Simulation summary

Formula, Symmetry, Case, Functional, Remark, Highest zone-center phonon frequency [cm⁻¹], experiment
8H-silicon carbide, P6₃mc, at 7.5 GPa, GGA-PBEsol, without LO-TO splitting, 973, "SiC (3-layer polytype, F-43m) at ambient pressure: highest zone-centre phonon 795 cm⁻¹ (Raman)"